First-principles data

γ-tungsten oxide (W₁₈O₄₉) was studied in B3LYP, where its volume equals 13.4 Å³ per atom. In experiments on it, the volume is 13.16 Å³/atom (diffraction). Ca₂Fe₂O₅ in Pnma, orthorhombic was studied in RPBE, where its spin moment of Fe equals 3.56 μB. Measurements on Ca2Fe2O5 (Pnma) find an ordered moment of 4.5 μB (for Fe, 4.2 K). PbBi2S4 in Pnma was studied in revTPSS, where its isotropic shear modulus equals 26.9 GPa, its isotropic Young's modulus equals 69.2 GPa, its isotropic Poisson's ratio equals 0.284, its elastic constant C11 equals 81.1 GPa, its elastic constant C12 equals 36.5 GPa and its elastic constant C13 equals 31.5 GPa. Within HSE06, hexagonal perovskite Ba₅Ta₄O₁₅ is found to have a computed least direct gap of 4.66 eV.